First-principles data

At the DFT-r2SCAN level, yttrium scandium indium nitride (YSc2InN4) (P4mm, No. 99) (ε_biax = +2.25% in the (001) plane) shows a strain normal to the (001) plane of -1.556 %.

According to LDA (VWN), TiHfSSe3 (P3m1) (at 1.5 GPa) has a calculated band gap of 0.00 eV.

At the vdW-DF3-opt2 level, the Ca-Sc-Cu-Al compound CaScCu2Al2 (P-3m1, No. 164) shows a volume of 18.7 Å³/atom.

Measurements on ZnS (8-layer polytype, P63mc) find a volume of 19.71 Å³/atom (diffraction). At the r2SCANh level, 6H-ZnS (P63mc, No. 186) shows a volume of 19.6 Å³/atom.

According to DFT (LDA), HfV2Ga4 (I4/mmm) has a volume of 14.6 Å³/atom.

At the DFT-HSE06 level, Sr2Fe2OS2Cl2 (I4/mmm, No. 139) shows a volume of 19.6 Å³/atom.

In the lab, Au3Li (Pm-3m) shows a volume of 15.68 Å³/atom (diffraction). At the DFT-r2SCAN level, the Au-Li compound Au3Li (P4/mmm, No. 123) shows a volume of 16.4 Å³/atom.

According to PET-MAD-S 1.6 (machine-learned potential), cobalt silicide (Co3Si) (P63/mmc, No. 194) (ε_biax = +2% in the (10-10) plane) has a lowest optical phonon at the zone centre (negative if imaginary) of 57.57 cm⁻¹.